Simulation summary

| Compound | Space group | System | Method | Remark | Calculated smallest direct gap [eV] | measured |
|---|---|---|---|---|---|---|
| Ga3AlN4 | Amm2 | +2% uniaxial strain along [010] | DFT-LDA | - | 2.291 | Ga3AlN4 (alloy, P63mc): band gap = 3.95 eV (film, 106 nm, 300 K, spectroscopic ellipsometry) |
| tetragonal WMgSr2O6 | - | +0.5% uniaxial strain along [001] | DFT-LDA | - | 3.050 | unstrained WMgSr2O6 (I4/m): band gap = 3.6 eV (powder, diffuse reflectance) |
| NaH | Fm-3m | - | AM05+SOC | - | 4.575 | - |
| AsSi2TaO8 | I-4m2, No. 119 | - | HSE06@PBE | - | 3.655 | - |
| cubic AlKO2 | - | - | HSE06 hybrid DFT | - | 4.546 | - |
| MgSiN2 | Ima2, No. 46 | - | DFT (PBE) | doubtful: the gap is so narrow that the bands may be crossed or inverted | 0.025 | MgSiN2 (Pna21): smallest direct gap = 6.35 eV (film, optical transmittance) |
| GeCSi2O8 | C2, No. 5 | - | PBE0@PBE | - | 7.573 | - |
| GaN | - | +3% biaxial strain in the (0001) plane, other dimensions held | HSE06@PBE | - | 2.688 | unstrained GaN (2H, P63mc): band gap = 3.39 eV (300 K) |
| ZrHfBa2O6 | Fm-3m, No. 225 | +1% biaxial strain in the (001) plane | HSE06@PBE | - | 5.107 | - |
| Nb3O7F | Cmmm, No. 65 | - | HSE06@PBE | - | 4.165 | - |
| In3GaO6 | R3 | - | PBE0 | - | 3.776 | - |
| ordered MgS0.6Te0.4 | I-4m2, No. 119 | - | PBEsol+D3(BJ) | doubtful: it relaxed to a cell whose proportions differ from the given one's by over 8% | 2.359 | - |
| AlScLa2Se6 | P4/mmm, No. 123 | - | HSE06 hybrid DFT | - | 1.446 | - |
| YInSc2N4 | P2/m, No. 10 | - | HSE06 hybrid DFT | - | 1.888 | - |
| HfAl6SrO12 | C2, No. 5 | +0.75% biaxial strain in the (001) plane | HSE06@PBE | - | 5.222 | - |
| H2ZrMoO6 | R-3, No. 148 | - | HSE06 hybrid DFT | - | 3.066 | - |
| NaMgAs | P4/nmm | +2.4% biaxial strain in the (001) plane | DFT-LDA | - | 0.725 | - |
| SnAl2BaO6 | R32, No. 155 | at 4 GPa | GLLB-SC | - | 1.674 | - |
| A-type Y2O3 | P-3m1, No. 164 | - | DFT (PBE) | - | 4.406 | Y2O3 (cubic, Ia-3): band gap = 5.6 eV |
| ZnAl2O4 spinel | Fd-3m | -2.4% uniaxial strain along [001] | GLLB-SC | - | 6.508 | - |
| Ti2LaKO6 | Amm2, No. 38 | +1% uniaxial strain along [100] | DFT (PBEsol) | - | 2.034 | - |
| C | P43212, No. 96 | - | PBE0@PBE | - | 7.638 | C (diamond, Fd-3m): smallest direct gap = 7.3 eV |
| 14H-SiC | - | at 2.5 GPa | GFN1-xTB (tight binding) | - | 2.875 | SiC (3C, F-43m) at ambient pressure: smallest direct gap = 5.8 eV (X5v-X1c critical point transition, assigned with band calculation, reflectivity) |
| HfO2 | Pca21, No. 29 | +2.4% biaxial strain in the (001) plane | r2SCAN meta-GGA | - | 5.157 | unstrained HfO2 (phase not stated): smallest direct gap = 5.9 eV |